Computed values

At the DFT (PBEsol) level, Ti2Cu2WRu3 [P4mm] (on the lattice of Ta2Ti2WRu3) (remark: doubtful) shows an elastic constant C12 of 53.62 GPa.
According to DFT (PBEsol), the Fe-Ag compound FeAg$_{3}$ [Pm$\bar{3}$m] (remark: not the ground state) has an elastic constant C12 of 115.1 GPa, an elastic constant C44 of 23.93 GPa, a largest spin moment on one atom of 2.974 μB, a Poisson's ratio (Hill average) of 0.432, a longitudinal speed of sound in a polycrystal of 3.813 km/s and a transverse speed of sound in a polycrystal of 1.317 km/s.
At the DFT (PBEsol) level, Co2NiSn [P4/mmm] (remark: doubtful: it relaxed to a cell whose proportions differ from the given one's by over 8%) shows an elastic constant C12 of 163.8 GPa, an elastic constant C13 of 155.9 GPa, an elastic constant C33 of 258.6 GPa, an elastic constant C44 of 119.8 GPa, a largest spin moment on one atom of 1.027 μB and a Poisson's ratio (Hill average) of 0.312.
According to N12, the V-Cu-Cd compound VCuCd$_{2}$ [P4/mmm] (remark: not the ground state) has an elastic constant C12 of 71.72 GPa, an elastic constant C13 of 79.50 GPa, an elastic constant C33 of 117.9 GPa, an elastic constant C44 of 62.61 GPa, a largest spin moment on one atom of 1.709 μB and a Poisson's ratio (Hill average) of 0.312.
According to DFT (r2SCAN), the Ag-In-Bi compound Ag$_{4}$InBi [F$\bar{4}$3m] has an elastic constant C12 of 68.34 GPa.
At the r²SCAN+rVV10 level, fcc Ni shows an elastic constant C12 of 178.4 GPa, an elastic constant C44 of 148.8 GPa, a largest spin moment on one atom of 0.720 μB, a Poisson's ratio (Hill average) of 0.291, a longitudinal speed of sound in a polycrystal of 6.285 km/s and a transverse speed of sound in a polycrystal of 3.414 km/s. In experiments on it, the C12 is 154.9 GPa (single crystal, 300 K), the C44 is 123 GPa (single crystal, mean of published measurements), the ordered moment is 0.62 μB (for Ni, neutron scattering), the Poisson's ratio is 0.31 (fcc), the longitudinal speed of sound is 5700 m/s (293 K) and the transverse speed of sound is 2990 m/s (polycrystal, unmagnetized).
According to optB86b-vdW, Cr$_{3}$Si (chromium silicide) [Fm$\bar{3}$m] has an elastic constant C12 of 179.3 GPa, an elastic constant C44 of 124.8 GPa, a largest spin moment on one atom of 0.631 μB, a Poisson's ratio (Hill average) of 0.320, a longitudinal speed of sound in a polycrystal of 7.014 km/s and a transverse speed of sound in a polycrystal of 3.608 km/s. Experiment gives Cr3Si (Pm-3n) a Poisson's ratio of 0.286.
According to DFT (PBEsol), the Fe-Ru-Ga compound FeRu$_{2}$Ga [Fm$\bar{3}$m] (at 6 gigapascals) has an elastic constant C12 of 220.4 GPa, an elastic constant C44 of 161.4 GPa, a largest spin moment on one atom of 2.579 μB, a Poisson's ratio (Hill average) of 0.307, a longitudinal speed of sound in a polycrystal of 6.333 km/s and a transverse speed of sound in a polycrystal of 3.339 km/s.